DFT-LDA gives SnHg2SiAs4 (I-4, tetragonal) a heat of formation of 0.00 eV/atom. DFT (PBEsol) gives rock-salt WC a mean atomic volume of 10.3 Å^3/atom. When WC (P-6m2) is measured, the volume is 10.38 Å³/atom (diffraction). r2SCAN meta-GGA predicts that InSc2N3 (I4/mmm, tetragonal) has a mean atomic volume of 11.9 Å^3/atom. r2SCAN+D3(BJ) predicts that CO2 (P42/mnm) (at 2 GPa) has a lowest optical phonon frequency at Γ (imaginary shown as negative) of 129.1 cm^-1. PBEsol+DMFT gives AlPdTe4 (C2/m, monoclinic) a maximum dynamically screened moment of a d shell in the paramagnetic state of 0.009 μB, a maximum instantaneous local moment of a d shell of 0.824 μB and a quasiparticle mass renormalisation of 1.004. vdW-DF3-opt2 gives NbW2 (Cmmm, orthorhombic) a mean atomic volume of 16.4 Å^3/atom. DFT (PBEsol) gives CrGeS2 (R-3m, rhombohedral) (remark: not the ground state) an elastic stiffness coefficient c12 of 45.55 GPa, an elastic stiffness coefficient c13 of 48.53 GPa, an elastic stiffness coefficient c33 of 162.8 GPa, an elastic stiffness coefficient c44 of 11.65 GPa, a largest atomic spin magnetic moment of 2.496 μB and a ν_VRH of 0.367. PBEsol+D3(BJ) gives HgAg2GeTe4 (I-42m, tetragonal) a mean atomic volume of 30.0 Å^3/atom. rVV10 gives Ge2BiSbSe5 (R3m, rhombohedral) a mean atomic volume of 27.6 Å^3/atom. PET-OMat-S (machine-learned potential) predicts that Cd2RuTi3 (P4/mmm, tetragonal) has a lowest optical phonon frequency at Γ (imaginary shown as negative) of 75.80 cm^-1. revPBE0 gives BiGaO3 (Cm) a calculated band gap of 4.28 eV. r2SCAN meta-GGA predicts that CrSn2 (I4/mmm) (remark: without LO-TO splitting) has a highest Γ-point phonon frequency of 223 cm^-1.